Crystal  Space group  Case  Functional  Remark  Result  observed
MnSeO4  Cmcm  -  DFT-PBE  -  largest atomic moment 4.00 μB; magnetisation 0.00 T; lead of parallel spins over the best other order -45 meV per magnetic atom  ordered moment 4.76 μB (α, NiSO4 type, for Mn, 5 K, neutron diffraction)
Be2UZrN4  I-4  -  DFT-r2SCAN  -  largest atomic moment 1.46 μB; magnetisation 0.27 T; lead of parallel spins over the best other order 6 meV per magnetic atom  -
Hg3AsS4Br  P63mc  -  DFT-r2SCAN  -  energy of formation -0.28 eV per atom  -
TaNi8  I4/mmm  -  DFT-PBE  -  volume 11.5 Å³ per atom  -
CaPbTeO6  P312  -  DFT-r2SCAN  -  calculated least direct gap 2.52 eV  -
TiNi6Al  Fm-3m  -  DFT-r2SCAN  the magnetic order is undecided  largest atomic moment 0.16 μB; magnetisation 0.09 T; size of the spin polarisation at Fermi level 72 %; lead of parallel spins over the best other order 4 meV per magnetic atom  -
Pb2OF2  P42/nmc  -  DFT-HSE06  -  calculated band gap 3.84 eV  -
Li2MgI4  I-4  start: r²SCAN  G0W0@r2SCAN  -  least direct gap by G0W0 from r2SCAN 6.30 eV; excess of the least direct gap over the band gap by G0W0 from r2SCAN 0.00 eV  -
LiTi2Cl6  R3  -  r2SCAN+U+rVV10  the magnetic order is undecided  lead of parallel spins over the best other order 0.0 meV per magnetic atom  -
Ag5Au3Hg4P8  P2/m  -  DFT-HSE06  -  calculated band gap 0.33 eV  -
LiSn3  Pm-3m  -  DFT-r2SCAN  -  density 6.13 g/cm³; energy above competing phases 110 meV/atom; cohesive energy 2.89 eV/atom; states at Fermi level 0.49 per eV per atom  -
MgCu2-type NdPt2  -  -  DFT-PBE  -  volume 19.8 Å³ per atom  volume 18.98 Å³/atom (diffraction)
Na4Mn3As2Se2  Cmm2  -  DFT-r2SCAN  -  energy of formation -0.82 eV per atom  -
Cs2AgBi  Cmcm  -  DFT-HSE06  -  calculated band gap 1.46 eV  -
GeBrCl  C2/m  -  rev-vdW-DF2  -  calculated band gap 2.35 eV  -
Cs5GdS4  R3  -  DFT-PBE  -  density 2.98 g/cm³; energy above competing phases 119 meV/atom; cohesive energy 3.19 eV/atom  -
K2NaAlF6  Fm-3m  -  PBE0  -  calculated least direct gap 10.06 eV; density 2.96 g/cm³; energy above competing phases -36 meV/atom  density 3.002 g/cm³ (elpasolite, calculated from X-ray cell)
Ag2Te  P212121  -  r2SCAN+rVV10  -  density 8.36 g/cm³; energy above competing phases -42 meV/atom; cohesive energy 3.02 eV/atom  Ag2Te (P21/c): cohesive energy 2.82 eV per atom (heats of formation); Ag2Te (hessite, P21/c): density 8.4 g/cm³
TlCdF3  Amm2  -  DFT-HSE06  -  calculated least direct gap 5.41 eV  -
BeIn2At4  P21  gap: HSE06, wavelength: 589, thickness: 500  PBE with spin-orbit coupling, by independent particles and with the shift to HSE06's gap, at long wavelengths  -  long-wave refractive index by independent particles with spin-orbit coupling 2.83; long-wave birefringence by independent particles with spin-orbit coupling 0.117  -
RbSb2O5F  I41md  -  an optimally tuned hybrid (PBE-based, with a spin-orbit correction)  -  calculated excess of the least direct gap over the band gap, by the optimally tuned hybrid 0.00 eV  -
CuBeP  F-43m  -  HSEsol  -  net moment 0.00 μB per atom  -
Li2NiTiO4  Imma  -  DFT-r2SCAN  -  density 4.37 g/cm³; energy above competing phases 41 meV/atom; cohesive energy 5.39 eV/atom  -
GdIn4Te5  I4/m  -  r2SCAN+rVV10  the magnetic order is undecided  net moment 0.00 μB per atom  -
La4O4(O2)F2  Pmm2  -  DFT-r2SCAN  -  density 5.71 g/cm³; cohesive energy 6.47 eV/atom  -
Li2RuF6  P42/mnm  -  r2SCAN+rVV10  -  volume 10.5 Å³ per atom  -
U3Rh4Ge4  Cm  -  DFT-r2SCAN  -  volume 19.9 Å³ per atom  -
vacancy-ordered double perovskite Rb2PtBr6  Fm-3m  -  DFT-HSE06  -  calculated band gap 2.07 eV  -
TlZnVO4  R3  -  DFT-r2SCAN  -  volume 17.7 Å³ per atom  -
post-spinel NaV2O4  -  -  DFT-r2SCAN  -  net moment 0.43 μB per atom  -
RbBiFe2O5  P2/c  -  r2SCAN+rVV10  -  calculated band gap 2.44 eV  -
Cd(OH)2  Pna21  -  r2SCAN+D3  -  density 4.91 g/cm³; energy above competing phases 25 meV/atom  Cd(OH)2 (C6, P-3m1): density 4.81 g/cm³